Crystal	Space group	Case	Theory	Remark	Result	experiment
Pd3Cu	Pmm2	-	PET-OMAD-S (machine-learned potential)	-	energy of formation -0.03 eV/atom	-
Nb8AsP7	No. 35	+0.8% equibiaxial strain in (010)	r²SCAN+SOC	-	volume 16.3 Å³/atom	-
InSe	No. 12	-	LDA	-	energy of formation -0.48 eV/atom	InSe (R3m): formation enthalpy -118 kJ/mol (at 298 K)
Ga2CuAuO4	No. 187	pressure: 16 GPa	r2SCAN	-	lowest optical phonon at the zone centre (negative if imaginary) 37.89 cm⁻¹	-
MgTi4C2P	No. 187	-	r²SCAN+SOC	-	energy of formation -0.85 eV/atom	-
Hg2PdRb2Cl8	No. 12	strained +0.75% in shear between [010] and [001]	PBEsol	-	static permittivity 9.3	-
Ca4As2BrI	No. 166	-	LDA	-	elastic constant C13 24.12 GPa; elastic constant C33 58.14 GPa; elastic constant C44 25.07 GPa; Poisson's ratio (Hill average) 0.241; longitudinal speed of sound in a polycrystal 4.292 km/s; transverse speed of sound in a polycrystal 2.506 km/s	-
CsGeI3	No. 160	-	SOGGA	-	volume 38.9 Å³/atom	volume 42.79 Å³/atom (293 K, diffraction)
PbBeSb2	No. 122	-	HSEsol	-	volume 28.2 Å³/atom	-
CdPSeTe2	No. 12	-	r²SCAN+D4	-	computed band gap 1.09 eV	-
Ca2BaO3	No. 71	-	r2SCAN	-	mean electron mass 0.61 m_e	-
LuGeTe3	No. 162	-	SevenNet-0+D3(BJ) (machine-learned potential)	-	volume 31.1 Å³/atom	-
Ba2SeTe	No. 166	-	vdW-DF3-opt1	-	volume 38.7 Å³/atom	-
cassiterite (SnO2)	-	+0.75% equibiaxial strain in (100)	r2SCAN	-	energy relative to the unstrained cell 1.218 meV/atom; mean in-plane stress, positive in tension 2.147 GPa	-
Al2SSe2	No. 8	-	PBEsol	-	hole mass (harmonic mean over directions) 0.798 m_e; shear modulus (Hill average) 20.07 GPa; Young's modulus (Hill average) 49.81 GPa; Poisson's ratio (Hill average) 0.241; longitudinal speed of sound in a polycrystal 4.120 km/s	-
FeVF6	No. 148	+2% equibiaxial strain in (0001)	r2SCAN	-	largest spin moment on one atom 4.099 μB	-
Cu4Zn2Pt	No. 139	-	r²SCAN+SOC	-	energy of formation -0.15 eV/atom	-
Ba2HFCl2	No. 115	-	optPBE-vdW	without LO-TO splitting	top optical phonon 827 cm-1	-
PtNiCu2	No. 123	-	MACE-MPA-0 (machine-learned potential)	-	volume 12.7 Å³/atom	-
CsK3Au2P2	Pm	-	TASK	-	mean electron mass 0.41 m_e	-
Hf2Si3C5	No. 119	-	MACE-MPA-0 (machine-learned potential)	-	energy of formation -0.13 eV/atom	-
AgMgCsS2	No. 67	-	r2SCAN	-	computed band gap 2.80 eV	-
Y2Ta2GeSi	P4mm	-	PBEsol	-	volume 20.3 Å³/atom	-
MnPt5	Cmmm	-	PBEsol	without LO-TO splitting	top optical phonon 219 cm-1	-
GaIn2Na3O6	No. 162	uniaxial strain ε = +2% along [0001]	LMBJ	-	computed band gap 4.94 eV	-
HgF2	Pnma	-	r²SCAN+D3(BJ)	-	computed band gap 1.39 eV	-
Al3In2P5	No. 119	-	GFN1-xTB (tight binding)	-	elastic constant C44 36.22 GPa; Poisson's ratio (Hill average) 0.315; Vickers hardness (empirical estimate) 4.401 GPa; longitudinal speed of sound in a polycrystal 5.713 km/s; transverse speed of sound in a polycrystal 2.967 km/s; elastic Debye temperature 345.9 K	-
SnCdS2	No. 12	-1.2% equibiaxial strain in (001)	PBEsol	-	energy relative to the unstrained cell 2.297 meV/atom; mean in-plane stress, positive in tension -1.427 GPa	-
Ca3BBiO3	No. 194	-	r2SCAN	-	mean electron mass 0.69 m_e	-
LiO	No. 12	-	LDA	-	volume 8.6 Å³/atom	LiO (P63/mmc): volume 8.47 Å³/atom (diffraction)
CaC2-type BaO2	-	strained +1.2% in shear between [001] and [110]	HSE06	-	computed smallest direct gap 3.850 eV	-
BeRbBr3	No. 36	-	r2SCAN	-	density 3.488 g/cm³; mean distance to the nearest neighbour 2.440 Å; lattice constant a 7.357 Å; lattice constant b 14.10 Å; lattice constant c 6.136 Å; mean distance from Br to its nearest neighbour 2.174 Å	-